PBE+D3(BJ) run on ZrPI in P3m1 finished: lowest q = 0 optical phonon frequency ν_opt (minus sign if imaginary) = 94.56 cm⁻¹, ⟨ε∞⟩ = 12.56, isotropically averaged refractive index n(λ → ∞) = 3.544
r2SCAN run on TiMgN2 in Pnma, (001) slab, d_slab = 3.6 Å finished: ionization energy = 4.82 eV
HSE06@PBE run on Sb2Se2Te, neutral Se vacancy in a sheet, 35-atom cell finished: calculated widest gap in the density of states around EF = 0.708 eV, calculated HOMO-LUMO gap = 0.708 eV
SevenNet-l3i5 (machine-learned potential) run on iron diantimonide in Pnnm finished: atomic volume = 20.2 Å^3/atom; vs experiment: volume 20.32 Å³/atom (diffraction)
PBEsol run on VTa2O6 in P42/mnm (remark: not the ground state; doubtful: the moment doesn't fit the electron count, so bands are partly filled on this k-mesh) finished: calculated HOMO-LUMO gap = 0.000 eV
PBE run on Bi3Se4, sheet finished: vacuum work function = 4.52 eV
PBE run on Fe2Ru in Fmmm, (100) slab, d_slab = 7.2 Å finished: vacuum work function = 4.05 eV
PBEsol run on Y2Sc3N5 in C2/m, (100) surface, 4.7 Å film finished: average nearest-neighbour interatomic distance = 2.080 angstrom, slab thickness d between the centres of the outermost atoms = 3.357 angstrom, shortest interatomic distance d_min = 1.991 angstrom
PET-OMat-S (machine-learned potential) run on YLa3N4 in Pm-3m finished: ΔEf = -1.42 eV atom⁻¹
PET-MAD-S 1.6 (machine-learned potential) run on Y3BiCl12 in Im-3m finished: bulk modulus B = 38 GPa
SevenNet-0+D3(BJ) (machine-learned potential) run on ordered Ge0.5Si0.5O2 in Pmn21, (100) slab, d_slab = 7.0 Å finished: γ_surf = 2.47 J/m²
PBE+D3(BJ) run on tetragonal Zn2BaAs2 (remark: doubtful) finished: near-Fermi-level density of states (DOS, window half-width ≈ 0.2 eV) = 0.049 states/eV per atom
LDA run on MnVB2 in Amm2, (010) slab, d_slab = 4.5 Å (remark: doubtful) finished: net magnetization = 0.41 μ_B/atom
PBEsol run on full-Heusler GaMnCo2, (110) slab, d_slab = 6.0 Å finished: average nearest-neighbour interatomic distance = 2.384 angstrom, slab thickness d between the centres of the outermost atoms = 4.273 angstrom, shortest interatomic distance d_min = 2.331 angstrom
LDA run on baddeleyite-type titania in P21/c, (001) slab, d_slab = 5.0 Å finished: electron affinity (EA) = 5.08 eV; vs experiment: TiO2 (phase not stated): electron affinity 4.1 eV (from conduction band minimum versus vacuum)
PBEsol run on MgPdO2 in R-3m finished: atomic volume = 10.3 Å^3/atom